Calculated properties

At the HSE06 hybrid DFT level, germanium-III shows a theoretical least direct gap of 0.96 eV and a theoretical band gap with spin-orbit coupling of 0.92 eV.

At the HSE06 hybrid DFT level, orthorhombic Sc₂SeS₂ (Immm) shows a theoretical least direct gap of 2.58 eV.

At the HSE06 hybrid DFT level, La3As5O12 (R3) shows a theoretical least direct gap of 4.69 eV, a theoretical band gap with spin-orbit coupling of 4.69 eV, a density of 4.88 g/cm³ and an energy above competing phases of 59 meV/atom.

At the HSE06 hybrid DFT level, orthorhombic BaMgTaN₃ (Cmcm) shows a theoretical least direct gap of 2.29 eV.

According to HSE06 hybrid DFT, rhombohedral ThW₆S₈ (R3̄) has a theoretical least direct gap of 1.48 eV and a theoretical band gap with spin-orbit coupling of 1.32 eV.

According to HSE06 hybrid DFT, tetragonal thorium oxide telluride (P4/nmm) has a theoretical least direct gap of 0.89 eV. Measurements on ThOTe (P4/nmm) find an optical gap of 1.45 eV (at an unstated temperature, by optical absorption, on a single crystal).

At the HSE06 hybrid DFT level, tetragonal CuInGeSe₄ (I4̄) shows a theoretical least direct gap of 1.74 eV and a theoretical band gap with spin-orbit coupling of 1.63 eV. In the lab, CuInGeSe4 (tetragonal) shows a band gap of 1.26 eV.

At the HSE06 hybrid DFT level, rhombohedral Mg₄As₂Te (R3̄m) shows a theoretical least direct gap of 0.76 eV.

According to HSEsol, triclinic S₂O₅ (P1) has a theoretical least direct gap of 6.76 eV, a density of 2.13 g/cm³ and an energy above competing phases of 31 meV/atom.

At the HSE06 hybrid DFT level, CsHf2N3 (P-3m1) shows a theoretical least direct gap of 2.82 eV.

At the HSE06 hybrid DFT level, LiGeS2 (P-1) shows a theoretical least direct gap of 3.02 eV and a density of 2.76 g/cm³.

According to HSE06 hybrid DFT, Kurrol's salt (sodium metaphosphate) (P2₁/c) has a theoretical least direct gap of 7.33 eV.

According to HSE06 hybrid DFT, cubic Mg₂Sn₃Se₆S₂ (P2₁3) has a theoretical least direct gap of 1.71 eV.

According to HSE06 hybrid DFT, monoclinic MgSi₂O₅ (C2/c) has a theoretical least direct gap of 6.32 eV.

At the r2SCAN+rVV10 level, chalcopyrite MgSnP₂ shows a theoretical least direct gap of 1.78 eV.

According to HSE06 hybrid DFT, monoclinic CaPbZnGa₂GeO₈ (Pc) has a theoretical least direct gap of 4.88 eV.

At the HSE06 hybrid DFT level, rhombohedral CaPoO₃ (R3̄) shows a theoretical least direct gap of 3.85 eV.

At the HSE06 hybrid DFT level, triclinic LiBa₂Mg₂Al₅N₈ (P1̄) shows a theoretical least direct gap of 3.44 eV, a theoretical band gap with spin-orbit coupling of 3.30 eV and an energy above competing phases of 33 meV/atom.

According to HSE06 hybrid DFT, hexagonal Y₃CuSiS₇ (P6₃) has a theoretical least direct gap of 2.96 eV.

According to HSE06 hybrid DFT, tetragonal ZrSn₃O₈ (P4̄2₁m) has a theoretical least direct gap of 3.43 eV.

According to HSE06 hybrid DFT, trigonal KBa₂CrTa₂O₉ (P3̄m1) has a theoretical least direct gap of 4.31 eV and a theoretical band gap with spin-orbit coupling of 4.02 eV.

At the HSE06 hybrid DFT level, stannite CuZn₂InS₄ (I4̄2m) shows a theoretical least direct gap of 2.06 eV, a theoretical band gap with spin-orbit coupling of 2.05 eV, a density of 4.38 g/cm³ and an energy above competing phases of 3 meV/atom.

At the r2SCAN+U level, KNi2GaO6 (P-31m) shows a theoretical least direct gap of 1.98 eV.

According to HSE06 hybrid DFT, KYZn4P4 (P-3m1) has a theoretical least direct gap of 1.83 eV.